rev-vdW-DF2 run on ordered Sb2Se0.5Te2.5 (P2/m), atomically thin sheet, 2-layer finished: electron affinity (EA) = 4.64 eV
SG4 run on Hf2CrSi2 (P4/mbm) finished: density of states N(E) averaged over approximately EF ± 0.4 eV = 0.543 states/eV per atom
r²SCAN+rVV10 run on ScIn2CrS6 (R3), neutral Li interstitial, 40-atom cell, from the pure elements finished: formation enthalpy = -1.22 eV
PBEsol run on Zr3ZnIn2 (P4/mmm), H_i^×, supercell of 24 atoms finished: density of states N(E) averaged over approximately EF ± 0.4 eV = 0.675 states/eV per atom
r²SCAN+D3(BJ)-ATM run on Ti8C3N4 (C2/m), V_Ti^× (next to 3 C and 2 N), supercell of 30 atoms finished: density of states N(E) averaged over approximately EF ± 0.4 eV = 0.302 states/eV per atom
HISS+SOC run on Tl2HfSe3 (P21/m), atomically thin sheet, 1 monolayer finished: electron affinity (EA) = 3.19 eV
PBEsol run on MgZr3Co2(101) surface (P4/mmm), 8.8 Å slab finished: net magnetization = 0.13 μB/atom
PBEsol run on PtTe(10-10) surface (P63/mmc), 11.0 Å slab finished: density of states N(E) averaged over approximately EF ± 0.2 eV = 0.515 states/eV per atom
r²SCAN+D3(BJ) run on Au4Cu3In (C2/m) finished: density of states N(E) averaged over approximately EF ± 0.4 eV = 0.284 states/eV per atom
rVV10 run on V2Sn2S3Se5 (Cm), atomically thin sheet, 2-layer (remark: doubtful) finished: work function = 5.80 eV
PET-OMat-S (machine-learned potential) run on KCuS (P63/mmc), S_Cu^×, pure-element reservoirs, 24-atom supercell finished: formation enthalpy = 0.91 eV
PBEsol+D3(BJ) run on Mg2SiGePAs3 (P1) (remark: doubtful: it includes the strain energy of another functional's geometry) finished: energy of mixing ΔE_mix (reference states: Mg2Si2PAs3 and Mg2Ge2PAs3, both in space group C2) = -0.507 meV atom⁻¹
optPBE-vdW run on Au (R-3m), (0001) surface, 21.4 Å film (remark: doubtful) finished: work function = 5.40 eV [measured: Au (fcc, Fm-3m): work function = 5 eV (UPS)]
PBEsol run on RuPdGa2 (Fm-3m), Co_Ru, sublattice concentration 1/8 finished: density of states N(E) averaged over approximately EF ± 0.4 eV = 0.481 states/eV per atom, spin polarization near EF = -0.32 %, maximum spin magnetic moment on a single atom = 0.433 μB
PBEsol run on BaAg2SiSe2Te2 (Fmm2) finished: formation energy per atom = -0.61 eV/atom
r2SCAN run on ordered Rb0.5Li0.5Cl(100) surface (P4/nmm), 4.7 Å slab finished: specific surface energy = 0.21 J/m2
r2SCAN run on LiInTe2 (Pnnm) finished: volume = 27.7 A^3/atom
HSE06 run on L21 TiCo2Al (remark: doubtful: the average over energy may be far from the value at the Fermi level itself, and can even change the other way) finished: spin polarization near EF = 51.68 %
r²SCAN+D3(BJ) run on HfSe3 (P21/m), Be substituting for Se (site 3 of 3), 1 in 24 finished: computed energy separation between the highest filled and lowest empty states = 0.000 eV
PBEsol+DMFT run on Cu2NiSnO4 (P2/m) finished: largest long-lived d-shell local moment in the paramagnetic state = 1.890 μB, maximum instantaneous local moment of a d shell = 1.921 μB
LDA run on Pb4Sn2S3Se3 (Pmm2), Bi_Sn (next to 4 S and 2 Se), sublattice concentration 1/4 finished: computed energy separation between the highest filled and lowest empty states = 0.000 eV
PBEsol run on MgCoCrS4 (Imma), neutral Co vacancy, 28-atom cell finished: computed energy separation between the highest filled and lowest empty states = 0.000 eV
PET-OMat-S (machine-learned potential) run on Pt4Pd3Ni (C2/m), V_Pt^× (next to 3 Ni, 5 Pd and 4 Pt), pure-element reservoirs, 32-atom supercell finished: formation enthalpy = 1.24 eV
MS1 run on Hf2Ta2C3N (Pmmm), V_Hf^× (next to 4 C and 2 N), pure-element reservoirs, 32-atom supercell (remark: doubtful: it includes the strain energy of another functional's geometry) finished: formation enthalpy = 5.59 eV